First-principles data

Crystal; Symmetry; System; Theory; Remark; Computed band-gap energy [eV]; observed
lithium oxide (Li2O); Fm-3m; +2.4% axial strain in the [110] direction; MS-PBEl; -; 5.41; unstrained Li2O (Fm-3m): band gap 8.0 eV
ordered Sn0.125Si0.875; Amm2; +0.75% axial strain in the [001] direction; DFT-PBEsol; doubtful: the gap is so narrow that the bands may be crossed or inverted; 0.04; -
NaAuS3; C2/c; -; DFT-PBEsol; -; 1.33; -
InGa3PSb3; Pmm2; -; SCAN; -; 0.00; -
SrAuZn2Sn; I4mm; -; DFT-PBEsol; -; 0.00; -
BaBiS3; Imma; -; MS2; -; 0.00; -
orthorhombic perovskite yttrium indium oxide; -; -; DFT-HSE06; -; 4.28; YInO3 (P63cm): band gap 3.8 eV (powder, diffuse reflectance edge)
ordered Sc0.75Al0.25N; I4/mmm; +1% isotropic strain within the (001) plane; HSEsol; -; 1.31; -
NbIr3; R-3m; -; DFT-PBEsol; -; 0.00; -
Sr2IrO3; Immm; lattice fixed to that of Ba2IrO3; DFT-HSE06; -; 0.00; -
ordered Ga0.4Al0.6Bi; I-4m2; lattice fixed to that of Ga2Al3Sb5; DFT (LDA); -; 0.00; -
Ta2VMoGa2; P-4m2; lattice fixed to that of Hf2VMoGa2; DFT-HSE06; -; 0.00; -
C11b Cr2Al; I4/mmm; -; DFT-HSE06; -; 0.00; -
KBiSe2; R3m; P = 6 GPa; DFT-r2SCAN; -; 1.52; KBiSe2 (R-3m): optical gap 1.09 eV (at room temperature, by diffuse reflectance, on a powder)
RhAg; Pm-3m; -; MS-PBEl; -; 0.00; -
MgSiF6; Fm-3m; -; DD-PBE0; -; 14.35; -
Sc6As2PSe3; C2/m; -; r²SCAN+D3(BJ); -; 0.00; -
Pt2CoAl3; P4/mmm; +1.5% axial strain in the [110] direction; HISS; -; 0.00; -
TiZrNb2Si2; I4mm; -; DFT-HSE06; -; 0.00; -
La2Ga2AlAs5; I-4m2; -; DFT-PBEsol; -; 0.00; -
Sc2S3; C2/m; -; DFT-HSE06; -; 2.05; Sc2S3 (Fddd): band gap 2.78 eV
B1 yttrium nitride; -; -3% axial strain in the [001] direction; HISS; -; 1.42; unstrained YN (Fm-3m): band gap 1.5 eV
SnPb3SSe3; R3m; -; DFT-HSE06; -; 0.35; -
B5P2AsBiSb; P1; -; DFT-PBEsol; -; 0.92; -